Simulation summary

compound & symmetry & experiment & method & volume [Å³/atom] \\
\hline
AlCuAg$_2$Te$_4$ & C2 & - & GGA-PBEsol & 28 \\
In$_3$Se & R$\bar{3}$m & - & GGA-PBEsol & 26 \\
Ga$_2$In$_2$SSe$_3$ & Pm & - & rev-vdW-DF2 & 26 \\
Ba$_3$SiS$_2$O$_3$ & R3m & - & r²SCAN & 24 \\
RuNi8 & I4/mmm & - & GGA-PBEsol & 11 \\
TiAlBr2Cl4 & P-1 & - & MACE-MPA-0 (machine-learned potential) & 24 \\
PdRb$_2$H$_2$ & I4/mmm & - & r²SCAN & 24 \\
CaCs$_2$H$_4$ & I4/mmm & - & GGA-PBEsol & 22 \\
Ba$_2$P & Fd$\bar{3}$m & - & PET-OMAD-S (machine-learned potential) & 47 \\
Sc8AgAu3Hg2Al2 & Cm & - & PET-MAD-S 1.6 (machine-learned potential) & 20 \\
InPtTa & F$\bar{4}$3m & - & PET-OMat-S (machine-learned potential) & 20 \\
Zr$_4$N$_4$At$_3$I & Fmm2 & - & HSE06+D3 & 25 \\
Co2Pd2Ni & I4mm & - & GGA-PBEsol & 12 \\
Sr2IrAuIn4 & Pm & - & PET-OMat-S (machine-learned potential) & 26 \\
GaPdY$_2$ & P4/mmm & - & r²SCAN & 22 \\
MgSO$_4$ & F$\bar{4}$3m & MgSO4 (Pnma): volume 11.35 Å³/atom (293 K, diffraction) & r²SCAN & 20 \\